- CdSSeZn (No. 187): PBE0 computed direct band gap 1.617 eV [measured: Cd0.5Zn0.5S0.5Se0.5 (wurtzite, P63mc): band gap = 2.43 eV (film, 300 K, optical transmission)]
- wurtzite indium monoantimonide (No. 186), -1.5% biaxial strain in the (0001) plane, other dimensions held: GGA-PBE computed band gap 0.00 eV [measured: unstrained InSb (zincblende, F-43m): band gap = 0.17 eV (300 K)]